DFT results

When neutral Ge_Si (next to 3 Ge, 2 Si and 5 W) in WGeSi (Fmm2, No. 42) (27 atoms per supercell, pure elements as reference) is calculated with LDA (remark: doubtful: it includes the strain energy of another functional's geometry), the defect formation enthalpy ΔH_f is 0.54 eV. When Ni₂CoFe₄ (R3̄m, No. 166) is calculated with MEAM (force field), the softest optical mode frequency at q = 0 (negative if unstable) is 136.1 1/cm. We ran revPBE on Se_Br in a sheet of Hf₂N₂IBr (1/4 substitution) (remark: doubtful: the moment doesn't fit the electron count, so bands are partly filled on this k-mesh) and found that its total spin magnetic moment of the cell is 0.556 Bohr magnetons and its highest spin moment of any atom is 0.109 Bohr magnetons. We ran MACE-MPA-0 (machine-learned potential) on NbTa₂TiO₈ (0 1 0) (Imm2, No. 44) (thickness t = 6.9 Å) and found that its surface energy per unit area is 0.68 J m-2. When a two-dimensional structure of PtTiSe₂Te₂ (Pm, No. 6) (1 ML) is calculated with LDA (remark: doubtful), the workfunction is 4.58 eV. We ran PBE on Al₂Sc₂YN₅ (1 0 0) (C2/m, No. 12) (thickness t = 18.4 Å) and found that its electron affinity χ is 4.65 eV. We ran HSE06@PBE on ZnCdS₂ (P3m1, No. 156) and found that its calculated E_g (direct) is 2.348 eV. When Sb_Si in MoSiAs (P4/nmm, No. 129) (1/8 substitution) is calculated with r2SCAN, the substitution energy is 2.38 eV. We ran MACE-MPA-0+D3(BJ) (machine-learned potential) on Cd₆SeTe₅ (Cm, No. 8) and found that its Hill shear modulus is 10.76 GPa and its aggregate Young's modulus Y (VRH) is 29.56 GPa. When Ba₄F₄ICl₃ (I4mm, No. 107) is calculated with PBE, the conduction-band effective mass is 0.61 m_0. When Bi_Si (site 4 of 4) in PdTi₃Si₄ (Pm, No. 6) (doped with 6.25% bismuth) is calculated with optB88-vdW, the density of states N(E) averaged over approximately E_F ± 0.4 eV is 0.551 states/eV per atom. We ran PBEsol on the (010) surface of orthorhombic Cu2GeSe3 (Imm2) (17.8 Å film) and found that its workfunction is 4.88 eV. When AlInPAs (112̄0) (R3m, No. 160) (thickness t = 8.1 Å) is calculated with RPBE (remark: doubtful: it includes the strain energy of another functional's geometry), the surface energy per unit area is 0.42 J m-2. We ran PBE on InNi₂Sb (1 0 0) (Pmn2₁, No. 31) (thickness t = 5.7 Å) and found that its workfunction is 4.49 eV. Experimentally, Au3Li (Pm-3m) has a volume of 15.68 Å³/atom (diffraction). We ran PBEsol on Cu3Au-type Au₃Li and found that its cell volume per atom is 15.8 Å3/atom. When Ta₅ZrC₆ (P3̄m1, No. 164) is calculated with PBEsol, the formation enthalpy is -0.73 eV atom⁻¹. We ran PBE on N_O (site 2 of 2) in LiO (P6̄2m, No. 189) (1/18 substitution) and found that its total spin magnetic moment of the cell is 1 Bohr magnetons and its highest spin moment of any atom is 0.220 Bohr magnetons. When L12 NiAu₃ (1 1 1) (thickness t = 6.9 Å) is calculated with PBEsol, the surface energy per unit area is 1.14 J m-2. We ran r2SCAN on neutral Oᵢ in RuC₂ (Pmmn, No. 59) (simulation box of 24 atoms) and found that its density of states N(E) averaged over approximately E_F ± 0.4 eV is 0.466 states/eV per atom. We ran r2SCAN on NbTaP₂ (112̄0) (P6̄m2, No. 187) (thickness t = 8.3 Å) (remark: doubtful: it includes the strain energy of another functional's geometry) and found that its surface energy per unit area is 2.54 J m-2. Experimentally, bulk MoSe2 (P63/mmc) has a smallest direct gap of 1.47 eV (single crystal, optical absorption). When a sheet of 3R-MoSe2 (R3m) (4 layers) is calculated with HSE06@PBE, the calculated E_g (direct) is 1.938 eV. When Al₄GaP₅ (1 0 0) (I4̄, No. 82) (thickness t = 8.7 Å) is calculated with r2SCAN, the valence band maximum below the vacuum level is 5.79 eV. When polar orthorhombic HfO₂ (1 0 0) (Pca2₁, No. 29) (thickness t = 7.9 Å) is calculated with PW91 (remark: doubtful: it includes the strain energy of another functional's geometry), the surface energy per unit area is 1.22 J m-2. When the (001) surface of rock-salt PbSe (Fm-3m) (9.2 Å film) is calculated with SCAN (remark: doubtful: it includes the strain energy of another functional's geometry), the surface energy per unit area is 0.29 J m-2. When neutral V_O in a sheet of H₂CdO₂ (simulation box of 35 atoms) is calculated with PBEsol (remark: doubtful), the electron affinity χ is 1.69 eV. We ran PBEsol on neutral V_O (site 3 of 4) in GeSiO₄ (P2₁, No. 4) (simulation box of 24 atoms) and found that its mean radial displacement of the defect's first coordination shell (positive outward) is -0.305 Å. We ran r2SCAN on Na4PdPtAs4 (C2/m) (remark: doubtful: it includes the strain energy of another functional's geometry) and found that its Na₂PdAs₂–Na₂PtAs₂ mixing energy (Cmcm endmembers as reference) is 1.164 meV atom⁻¹. When the (100) surface of MnPBr (Pca21) (5.8 Å film) is calculated with LDA (remark: not the ground state; doubtful), the density of states N(E) averaged over approximately E_F ± 0.2 eV is 0.578 states/eV per atom and the DOS spin polarization near E_F is -33.01 %. We ran PBEsol on the (100) surface of monoclinic AlGaO3 (C2/m) (20.9 Å film) (remark: doubtful: it includes the strain energy of another functional's geometry) and found that its surface energy per unit area is 0.98 J m-2. When Al₄P₂AsSb (0 1 0) (Cm, No. 8) (thickness t = 10.1 Å) is calculated with PBE, the mean NN distance is 2.414 Å, the film thickness measured between the outermost atomic centers is 9.173 Å and the min. internuclear distance is 2.332 Å. We ran PET-OMat-S (machine-learned potential) on NiPdGe₂ (Pmn2₁, No. 31) (remark: without LO-TO splitting) and found that its highest-frequency Γ mode without LO–TO splitting is 254 1/cm. In experiments on TiO2 (P42/mnm), the ionisation energy is 7.57 eV (single crystal, (001) face, UPS work function plus XPS valence-band edge). We ran WC on rutile TiO₂ (1 0 0) (thickness t = 7.0 Å) and found that its valence band maximum below the vacuum level is 7.68 eV.